First-principles data

Formula, Space group, System, Functional, Remark, Highest optical phonon frequency at Γ [cm-1], expt.
NiW, Pm-3m, -, PET-OMat-S (machine-learned potential), without LO-TO splitting, 46, -
antiperovskite Sc3BPb, -, -, PET-OMAD-S (machine-learned potential), without LO-TO splitting, 474, -
perovskite AlTi3C, -, -, DFT (LDA), without LO-TO splitting, 726, -
delafossite CuGaO2, R-3m, at 10 GPa, vdW-DF-cx, without LO-TO splitting, 743, "CuGaO2 (rhombohedral delafossite, R-3m) at ambient pressure: highest zone-centre phonon = 729 cm⁻¹ (Raman spectroscopy)"